Simulation summary

PBEsol gives BaCaZnAs2 (Cmc2_1) a V/N of 25.8 Å³ per atom.
WC predicts that ScPtNiZn (I-4m2) has a near-Fermi-level density of states (DOS, window half-width ≈ 0.2 eV) of 0.402 states/eV per atom and an average band velocity magnitude at EF of 5.265 10⁵ m/s.
PBEsol predicts that Pb3Sn2Se4Te (R3m) has a V/N of 28.5 Å³ per atom.
HSE06 gives Hf3Ga5 (Pmmm) a lowest optical phonon frequency at Γ (imaginary shown as negative) of 87.77 cm⁻¹.
LDA predicts that TaNb5V4 (Amm2) has a near-Fermi-level density of states (DOS, window half-width ≈ 0.4 eV) of 1.502 states/eV per atom.
PBEsol gives Ga2SbAs (Cm) a highest zone-center phonon frequency of the computed cell of 254.4 cm⁻¹ and an excess enthalpy over a mechanical mixture of R-3m GaSb and R-3m GaAs of 7.860 meV/atom.
PBEsol predicts that Hg3Zn2Se5 (Imm2) has a formation energy of -0.38 eV per atom.
optB88-vdW gives Be3ZnSe4 (P-43m) (remark: without LO-TO splitting) a top zone-centre optical mode of 536 cm⁻¹.
PBEsol gives CaIr2Al3 (P4/mmm) a formation energy of -0.65 eV per atom.
HSE06 gives Zn3Al (P-6m2) a lowest optical phonon frequency at Γ (imaginary shown as negative) of 41.08 cm⁻¹.
PET-OMAD-S (machine-learned potential) gives 4H-copper (P6_3/mmc) a V/N of 11.3 Å³ per atom. Experiment gives Cu (Fm-3m) a volume of 11.81 Å³/atom (diffraction).
LDA gives Ba3Y4O9 (R-3) a harmonic average of the effective mass of holes over crystal directions of 1.159 m_0.
r²SCAN+D3(BJ) gives SnReS3Se (P3m1) (remark: without LO-TO splitting) a top zone-centre optical mode of 381 cm⁻¹.
PET-OMAD-S (machine-learned potential) predicts that Ca4Au4As3P (Fmm2) has a K0 of 69 GPa.
r2SCAN gives Na2PbOTe (P4/mmm) (same cell size and shape as Na2CdOTe) (remark: doubtful: two programs disagree under PBEsol) a mean distance d_avg of the 2 nearest atoms from the Pb site of 2.246 Å.
PBEsol predicts that Mg2Ni4As3P (Amm2) has a density of 6.073 g cm⁻³, a mean nearest-neighbor separation of 2.378 Å, a unit-cell parameter a of 5.874 Å, a b-axis length of 5.421 Å, a c-axis lattice parameter of 9.258 Å and an average distance between P and its 5 nearest neighbours of 2.202 Å.